DFT results

crystal; space group; case; experiment; functional; remark; theoretical bandgap energy [eV]
trigonal NaLiPdF6; P312; -; -; DD-RSH-CAM; -; 8.85
ZrPdSn; F-43m; +2% biaxial strain in the (111) plane; -; DFT-LDA; doubtful: the run may have ended in a false, metastable or unconverged electronic or spin state; 0.00
rhombohedral CaYAsS; R3m; -; -; HSE; -; 1.01
tetragonal CuPS3; P4_2/mnm; at a pressure of 4 GPa; CuPS3 (P42/mnm) at ambient pressure: band gap 2.2 eV (298 K, UV-vis diffuse reflectance); HSE; -; 2.17
rhombohedral SrNiAuGa; R3m; -; -; GGA-PBEsol; -; 0.00
tetragonal magnesium sulfide; P4_2/mnm; -; -; HSEsol; -; 4.36
tetragonal LaPdSn2Si; I4mm; -; -; DFT-LDA; -; 0.00
H4GeNCl3; R3; -; -; HSE06+D3; -; 3.62
orthorhombic RbK2F3; Immm; -; -; r²SCAN-L; -; 5.36
Cd4SnSe5; I4/mmm; -1% uniaxial strain along [110]; -; HSE; -; 0.00
trigonal RbPtO6Cl; P312; +0.5% [0001] uniaxial strain; -; optB88-vdW; -; 0.87
rhombohedral Na2LiRhCl6; R3; +1.6% [0001] uniaxial strain; -; r²SCAN; -; 2.31
rhombohedral CoIr3Sb4S4; R3; -; -; GGA-PBEsol; -; 0.81
triclinic CsHgBiBr3Cl3; P1; -; -; HSE; -; 3.80
monoclinic InHBr; C2/m; -; -; GGA-PBEsol; -; 1.82
tetragonal Rb2SrCaAs2; P-4m2; -; -; GW (G₀W₀@r²SCAN); -; 2.09
rhombohedral NaAsSe2; R3m; -; NaAsSe2 (Pc): band gap 1.75 eV (powder, optical absorption edge); GGA-PBEsol; -; 0.48
monoclinic In2Ga2AsP2Sb; P2; at a pressure of 2 GPa; -; HSEsol; -; 0.61
tetragonal Tl2ZnF4; I4/mmm; -; -; HSE; -; 4.79
tetragonal SrRu2GeAs; I4mm; (001) biaxial strain, ε∥ = +3%, ε⊥ = 0; -; r²SCAN; -; 0.00
cubic TiNiCuAl; F-43m; +0.5% isotropic strain within the (001) plane; -; optB86b-vdW; -; 0.00
trigonal Mg2CdO3; P-3m1; (10-10) biaxial strain, ε∥ = +1.6%, ε⊥ = 0; -; vdW-DF-cx; -; 1.90
AgCd2AlTe4; I-42m; at 6 GPa; -; HSE; -; 2.18
ZrWCoSi2; I-4m2; +1.5% biaxial strain in the (110) plane; -; HSE; -; 0.00